Computed values

Calculations on wurtzite GaAs [P63mc] (-1.5% uniaxial strain along [11-20]) with DFT (LDA) (remark: without LO-TO splitting) yield a highest optical phonon frequency at Γ of 279 cm-1. When GaAs (P63mc) is measured, the highest zone-centre phonon is 267 cm⁻¹ (nanostructure, Raman scattering at room temperature).
Calculations on cubic GaAlRu4O8 [F-43m, #216] with PET-OMat-S (machine-learned potential) (remark: without LO-TO splitting) yield a highest optical phonon frequency at Γ of 624 cm-1.
Calculations on hexagonal Sc5InN6 [P-6m2, #187] with MACE-MPA-0 (machine-learned potential) (remark: without LO-TO splitting) yield a highest optical phonon frequency at Γ of 620 cm-1.
With PET-MAD-S 1.6 (machine-learned potential), we obtain for orthorhombic Al6MoTi [Cmmm, #65] (remark: without LO-TO splitting) a highest optical phonon frequency at Γ of 398 cm-1.
Calculations on 2H-carborundum [P63mc, #186] (-0.75% equibiaxial strain in (0001)) with DFT-PBE (remark: without LO-TO splitting) yield a highest optical phonon frequency at Γ of 831 cm-1. As measured, unstrained SiC (3-layer polytype, F-43m) has a highest zone-centre phonon of 795 cm⁻¹ (Raman).
With DFT (LDA), we obtain for tetragonal BiNb [I41md, #109] (-0.8% equibiaxial strain in (001)) (remark: without LO-TO splitting) a highest optical phonon frequency at Γ of 217 cm-1.
With PET-OMat-S (machine-learned potential), we obtain for TaWCr2N2 [P4mm] (remark: without LO-TO splitting) a highest optical phonon frequency at Γ of 577 cm-1.
With GFN1-xTB (tight binding), we obtain for orthorhombic Ge5Si [Imm2, #44] ((001)-plane biaxial strain: +1.5%, cell clamped out of plane) (remark: without LO-TO splitting) a highest optical phonon frequency at Γ of 290 cm-1.